| Compound | Space group | System | Theory | Remark | Total magnetic moment per atom [μ_B/atom] | experiment |
|---|---|---|---|---|---|---|
| Al3 Co4 Nb1 | I4/mmm, no. 139 | - | r2SCAN+rVV10 | - | 0.3 | - |
| Fe1 P2 Sr1 V1 | I4̄m2, no. 119 | - | r2SCAN+SOC | doubtful | 0.6 | - |
| Co1 Pd1 Pt1 Ru1 | Pmmm, no. 47 | - | GGA-PBEsol | - | 0.6 | - |
| Zr6TiV3Ag2 | Cmcm | - | r²SCAN | not the ground state; doubtful | 0.3 | - |
| Cr1 Cs1 H6 Mg1 Rb1 | P3m1, no. 156 | moments aligned ferromagnetically | r²SCAN | - | 0.2 | - |
| Al2 Fe8 Si1 | C2/m, no. 12 | moments aligned ferromagnetically | r²SCAN | - | 1.6 | - |
| Ge1 Ni9 Pt2 | I4/mmm, no. 139 | I4/mmm-ordered, unlike-pair fraction 56% | r2SCAN+rVV10 | - | 0.5 | - |
| Cu1 K1 S3 U1 | Cmcm, no. 63 | uniaxially strained by +1% along [001] | GGA-PBEsol | - | 0.3 | - |
| Mn6ZnGeN2 | P4/mmm | - | GGA-PBEsol | - | 0.6 | - |
| Ag2 V1 Zn5 | I4/mmm, no. 139 | - | HSE | - | 0.2 | - |
| alpha-oxygen | C2/m, no. 12 | uniaxially strained by +2% along [010] | HSE06+D3 | doubtful: a reported test of magnetic order or of stability may not show what is said of it | 1.0 | - |
| Pu1 Tl3 | Pm3̄m, no. 221 | under biaxial strain of +1.5% in the (111) plane | DFT-LDA | - | 0.0 | - |
| Gd1 S6 Sc1 Y2 | C2/m, no. 12 | - | r²SCAN | - | 0.7 | - |
| Mn1 Ni2 | Cm, no. 8 | - | GGA-PBEsol | - | 0.0 | - |
| Bi5 O12 V2 | C2/m, no. 12 | moments aligned ferromagnetically | HSE12s | - | 0.1 | - |
| C1 Fe2 Ru1 Zn1 | P4/mmm, no. 123 | uniaxially strained by +1.2% along [001] | r²SCAN | - | 0.9 | - |
| C₅H₁₃Cl₃N₂Mn | P2₁, no. 4 | - | DD-r2SCANH | - | 0.2 | - |
| Al1 Bi2 O6 Ru1 | R3̄, no. 148 | under biaxial strain of +1% in the (0001) plane | revTPSS | - | 0.1 | - |
| Cs2PuO2Cl4 | C2/m | - | HSE | - | 0.2 | - |
| TiIn2AlO6 | R3 | - | r2SCAN-L | - | 0.1 | - |
| Fe2 Ni5 V1 | I4/mmm, no. 139 | - | r²SCAN | doubtful | 0.8 | - |
| MnNi5Pd2 | I4/mmm | - | BEEF-vdW | - | 0.8 | - |
| Mo1 O6 V2 | P3̄1m, no. 162 | - | HSE03 | - | 0.4 | - |
| PuSi | Fm-3m | - | GGA-PBEsol | not the ground state | 2.4 | PuSi (Pnma): saturation moment per atom 0.165 μB (saturation magnetisation) |